Simulation summary

Experiment gives CrBr3 (R-3) an optical gap of 1.68 eV (4.2 K, optical absorption). Calculations on chromium(III) bromide (space group R-3) with HSE06+D3 (remark: D3 may have made this false) yield a calculated smallest direct band-gap energy Eg,dir of 3.16 eV.
Calculations on rubidium metaborate (space group R-3c) with HSEsol yield a calculated smallest direct band-gap energy Eg,dir of 5.66 eV.
In the lab, ThOTe (P4/nmm) shows an optical gap of 1.45 eV (at an unstated temperature, by optical absorption, on a single crystal). With r²SCAN+D4, we obtain for thorium oxytelluride (space group P4/nmm) a calculated smallest direct band-gap energy Eg,dir of 0.65 eV.
Calculations on BaTi5O11 (space group P21/c) with HSE yield a calculated smallest direct band-gap energy Eg,dir of 4.38 eV.